Computed values

formula, space group, system, functional, remark, result, experimental value
Ti₅NbC₆, "P2/m, no. 10", "nitrogen atom occupying a carbon lattice site (site 2 of 4), substituted fraction x = 1/24", r²SCAN, -, "near-Fermi-level density of states (DOS, window half-width ≈ 0.4 eV) 0.218 states/eV per atom", -
Zn2MnPN4, Fmm2, "Al substituting for Zn, 1 in 8", PBEsol+DMFT, -, maximum PM-phase persistent d-shell moment 4.348 μ_B; max. d-shell μ_inst 4.422 μ_B, -
Sn5S6Se4, Cm, "P substituting for Se (site 3 of 4), 1 in 8", HSE06+D3(BJ), -, theoretical ε(lowest unoccupied) − ε(highest occupied) 0.000 eV, -
LaCaO₄, "Cm, no. 8", "(010) surface, 8.0 Å thin film", PBEsol, -, nearest-neighbor distance averaged over all atoms 1.943 Å; film thickness measured between the outermost atomic centers 6.044 Å; minimum interatomic distance 1.350 Å, -
AlTa₂Zr₃C₂, "P3m1, no. 156", "(112̄0) surface, 4.7 Å thin film", MGGAC, -, "near-Fermi-level density of states (DOS, window half-width ≈ 0.2 eV) 0.755 states/eV per atom", -
Sr4In2Au6Sn3Ge5, Fmm2, -, HSE06, -, "near-Fermi-level density of states (DOS, window half-width ≈ 0.4 eV) 0.235 states/eV per atom; mixing energy relative to Sr₂InAu₃Sn₄ and Sr₂InAu₃Ge₄ in the P4̄m2 structure 3.803 meV/atom", -
Zn₈Ir, "I4/mmm, no. 139", "(100) surface, 12.2 Å thin film", r²SCAN, -, γ_surf 1.02 J m⁻², -
Mo₂W₃Si₁₀, "I4/mmm, no. 139", "antimony atom occupying a silicon lattice site (site 2 of 5), dopant: Sb, 2.5%", PBEsol, -, "near-Fermi-level density of states (DOS, window half-width ≈ 0.4 eV) 0.141 states/eV per atom", -
Cu₄Sr₄SbAs₃, "I4mm, no. 107", -, r²SCAN, -, crystal density 5.737 g/cc; nearest-neighbor distance averaged over all atoms 2.776 Å; cell length a 6.245 Å; c-axis length 14.12 Å; average distance between As and its 4 nearest neighbours 2.607 Å; average distance between Sb and its 4 nearest neighbours 2.807 Å, -
Sr3Fe2GaO9, P-3m1, "neutral Sr vacancy (site 1 of 2), 45-atom cell", r²SCAN, -, "near-Fermi-level density of states (DOS, window half-width ≈ 0.4 eV) 0.234 states/eV per atom; maximum local spin moment 2.735 μ_B", -
gamma-WO₃, -, -, vdW-DF2, doubtful: it includes the strain energy of another functional's geometry, formation energy per atom -2.47 eV per atom, formation enthalpy = -2.184 eV/atom
Pd₄CaGe₂, "P4₂/mnm, no. 136", -, PET-OMat-S (machine-learned potential), -, volume per atom 17.7 Å³/atom, -
TlMoOI₄, "C2, no. 5", "ultrathin sheet, 1-layer slab", r²SCAN+rVV10, not the ground state, net magnetic moment μ 0.14 μ_B/atom, -
HfTiRh6In4, Amm2, -, r²SCAN, -, "near-Fermi-level density of states (DOS, window half-width ≈ 0.4 eV) 0.460 states/eV per atom; mixing energy relative to TiRh₃In₂ and HfRh₃In₂ in the Cmmm structure 3.637 meV/atom", -
AgPdS₄, "P2/c, no. 13", -, HSE06, -, "near-Fermi-level density of states (DOS, window half-width ≈ 0.4 eV) 0.459 states/eV per atom", -
Al₄PdPt₃Ca₂, "P4̄m2, no. 115", "silver atom occupying a platinum lattice site (4-fold site), substituted fraction x = 1/12", r²SCAN, -, substitution energy E_sub 2.09 eV, -
Pt2Se3Te, C2/m, "Cr substituting for Pt (next to 5 Se and 1 Te), 1 in 12", rVV10, -, substitution energy E_sub -0.09 eV, -
Cu₄Mg₂SiGeS₆Se₂, "Cm, no. 8", -, rSCAN, -, theoretical bandgap 1.22 eV, -
SrRu4Sb12, Im-3, "In substituting for Sb, 1 in 24", BEEF-vdW, -, "near-Fermi-level density of states (DOS, window half-width ≈ 0.4 eV) 0.546 states/eV per atom", -
TaSe2, Cmcm, -, LDA, -, "near-Fermi-level density of states (DOS, window half-width ≈ 0.4 eV) 0.676 states/eV per atom", -
GaScO₃, "C2/c, no. 15", "(001) surface, 10.6 Å thin film", HSE06, -, electron affinity χ 2.64 eV, -
Gd₂S₃, "Pnma, no. 62", -, PET-OMat-S (machine-learned potential), -, formation energy per atom -2.10 eV per atom, -
keatite (SiO2), P43212, -, SevenNet-l3i5 (machine-learned potential), -, formation energy per atom -2.79 eV per atom, "SiO2 (phase not stated): formation enthalpy = -911 kJ/mol (298 K, crystalline)"
VTi₃, "Cmcm, no. 63", "(010) surface, 8.4 Å thin film", r²SCAN, -, nearest-neighbor distance averaged over all atoms 2.640 Å; film thickness measured between the outermost atomic centers 6.522 Å; minimum interatomic distance 2.615 Å, -